Calculated properties

Within HSE06+D3, trigonal S4 Se4 Ti1 Zr3 [P3m1] is found to have a volume of 24 Å3/atom.

Within r²SCAN, orthorhombic BaSi<sub>2</sub> is found to have a volume of 29 Å3/atom. When it is measured, the volume is 29.03 Å³/atom (diffraction).

Ti4Co2AgIn4 [P2/m] (-1.2% biaxial strain in the (001) plane) was studied in r²SCAN, where its volume equals 17 Å3/atom.

orthorhombic Fe11 Si1 [Cmmm] (spins ferromagnetic) was studied in OFR2, where its volume equals 11 Å3/atom.

tetragonal Ba4 Cu1 Mg3 [P4/mmm] was studied in AM05, where its volume equals 37 Å3/atom.

Within PBEsol, monoclinic Ag4 Al3 Ga1 Te8 [Cm] is found to have a volume of 30 Å3/atom.

tetragonal F6 Mo1 Zn1 [P4/mmm] (P4/mmm order with 67% unlike pairs) was studied in PBEsol, where its volume equals 16 Å3/atom.

triclinic C<sub>4</sub>H<sub>12</sub>F<sub>4</sub>O<sub>2</sub>Se<sub>2</sub>Sn<sub>2</sub> [P-1] was studied in rVV10, where its volume equals 12 Å3/atom.

triclinic F2 H3 N1 O1 S1 Si1 [P-1] (at 0.5 GPa) was studied in HSE06+D3, where its volume equals 13 Å3/atom.

Within rigid-ion Morse (force field), Ca2TiO4 [P4122] is found to have a volume of 14 Å3/atom.

Within PBEsol, tetragonal Ge1 S4 Sb2 [I-4m2] is found to have a volume of 22 Å3/atom.

Within HSE03, beta-WB [Cmcm] is found to have a volume of 10 Å3/atom. Experiment gives WB (I41/amd) a volume of 10.27 Å³/atom (diffraction).

FeSi-type CrSi (+3% biaxial strain in the (111) plane) was studied in r²SCAN, where its volume equals 12 Å3/atom. Experimentally, unstrained CrSi (P213) has a volume of 12.33 Å³/atom (diffraction).

rhombohedral Al5 As2 P2 Sb1 [R3m] was studied in PBEsol, where its volume equals 23 Å3/atom.

Mn5CuGe2 [Amm2] (-3% uniaxial strain along [010]) was studied in PBEsol, where its volume equals 12 Å3/atom.

D022-MgAl3 [I4/mmm] was studied in r²SCAN, where its volume equals 17 Å3/atom.